{"compound": "Ag12CuAu", "space_group": "Cmmm", "system": "-1% uniaxial strain along [100]", "method": "r2SCAN meta-GGA", "DOS within ~0.4 eV of EF [states/eV per atom]": 0.254}
{"compound": "3R-TaSe2", "space_group": "R3m", "system": "at 4 GPa", "method": "rev-vdW-DF2", "volume per atom [Å³/atom]": 20.6, "lab value": "TaSe2 (P63/mmc) at ambient pressure: volume 21.67 Å³/atom (diffraction)"}
{"compound": "Cd2Al2Se3Te2", "space_group": "P-3m1", "system": "on the lattice of Mg2Al2Se3Te2", "method": "MGGAC", "calculated bandgap [eV]": 1.90}
{"compound": "C2H4N2S2", "space_group": "P21/c", "method": "rVV10", "volume per atom [Å³/atom]": 12.2}